orthorhombic BeCuGaSe3 (C222_1) | r²SCAN | G-modulus: 38 GPa | elastic modulus (E): 98 GPa
ZrNb2C3 (Immm) | GGA-PBEsol | G-modulus: 204 GPa | elastic modulus (E): 496 GPa
monoclinic CuGa3Hf3 (C2/m) | r²SCAN+rVV10 | G-modulus: 79 GPa | elastic modulus (E): 200 GPa
orthorhombic Sc7Si2Te2 (Imm2) | r²SCAN+rVV10 | G-modulus: 44 GPa | elastic modulus (E): 112 GPa
orthorhombic AgSbTe (Pnma) | r²SCAN+rVV10 | G-modulus: 10 GPa | elastic modulus (E): 27 GPa
Ti3SiC (Pm-3m) | r²SCAN | G-modulus: 42 GPa | elastic modulus (E): 116 GPa
orthorhombic Ag2GeSSe2 (Cmc2_1) | r²SCAN+rVV10 | G-modulus: 13 GPa | elastic modulus (E): 35 GPa
rhombohedral ordered TbSe0.5S0.5 (R-3m) | r²SCAN | G-modulus: 42 GPa | elastic modulus (E): 110 GPa
orthorhombic CuNiSc (Cmcm) | r²SCAN | G-modulus: 45 GPa | elastic modulus (E): 120 GPa
LaCCl (C2/m) | r²SCAN | G-modulus: 12 GPa | elastic modulus (E): 30 GPa
Ca3Ga2N4 (C2/c) | r²SCAN | G-modulus: 71 GPa | elastic modulus (E): 178 GPa
V20Si4C7As (Cmm2) | r²SCAN | G-modulus: 165 GPa | elastic modulus (E): 404 GPa
trigonal Br6HfMn (P-31c) | r²SCAN+rVV10 | G-modulus: 10 GPa | elastic modulus (E): 25 GPa
hexagonal Br5O3Rb12 (P-62m) | r²SCAN+rVV10 | G-modulus: 6 GPa | elastic modulus (E): 17 GPa
orthorhombic CaCuIn3 (Pmma) | r²SCAN+rVV10 | G-modulus: 33 GPa | elastic modulus (E): 84 GPa
tetragonal MoO6Sc2 (P4_2/mnm) | r²SCAN+U | G-modulus: 90 GPa | elastic modulus (E): 234 GPa
perovskite BaS3Zr (Pnma) | r²SCAN | G-modulus: 36 GPa | elastic modulus (E): 94 GPa [experimental value: Young's modulus = 84.2 GPa (single crystal, nanoindentation)]
rhombohedral N4Sc3Ta (R-3m) | r²SCAN | G-modulus: 167 GPa | elastic modulus (E): 408 GPa
Cs2MnBr5 (P4/mmm) | r²SCAN+rVV10 | G-modulus: 8 GPa | elastic modulus (E): 19 GPa
orthorhombic AgCrS4Zr (Imma) | r²SCAN | G-modulus: 26 GPa | elastic modulus (E): 71 GPa
monoclinic La2MnO6V (P2_1/c) | r²SCAN | G-modulus: 54 GPa | elastic modulus (E): 146 GPa
K2ZnF4 (I4/mmm) | r²SCAN+rVV10 | G-modulus: 24 GPa | elastic modulus (E): 64 GPa
L12 Al3Ti | GGA-PBEsol | G-modulus: 75 GPa | elastic modulus (E): 184 GPa [experimental value: Al3Ti (tI8, I4/mmm): shear modulus = 93 GPa (polycrystal, average of single-crystal constants), Young's modulus = 215.7 GPa (polycrystal, average of single-crystal constants)]
ε-O5PV (Cc) | r²SCAN | G-modulus: 42 GPa | elastic modulus (E): 102 GPa